Crystal & Space group & Case & Method & Volume per atom [A^3/atom] & expt. \\
\hline
ScYAlN3 & #156 & - & PET-MAD-S 1.6 (machine-learned potential) & 11.4 & - \\
Al4As3Bi & P3m1 & - & PBEsol & 24.9 & - \\
Sr3Ni8Sn4 & #186 & - & PBE & 18.5 & - \\
B2 LiAu & - & - & CHGNet 0.3.0 (machine-learned potential) & 15.4 & - \\
O3-NaCoO2 & #166 & - & r2SCAN & 9.3 & - \\
BeCd4Se2Te3 & Cm & +2% uniaxial strain along [001] & r2SCAN & 29.9 & - \\
CoNiB2 & #38 & +3% biaxial strain in the (001) plane & PBEsol & 8.0 & - \\
Au2S & Pn-3m & - & PET-MAD-S 1.6 (machine-learned potential) & 24.8 & volume = 21.09 Å³/atom (diffraction) \\
B3PAs2 & #44 & - & rev-vdW-DF2 & 13.2 & - \\
Cd3GaC & #221 & - & PBE & 20.3 & - \\
CdS & #63 & - & vdW-DF2 & 25.3 & CdS (F-43m): volume = 24.81 Å³/atom (diffraction) \\
Ta2NbP3 & #38 & - & r2SCAN+rVV10+SOC & 15.7 & - \\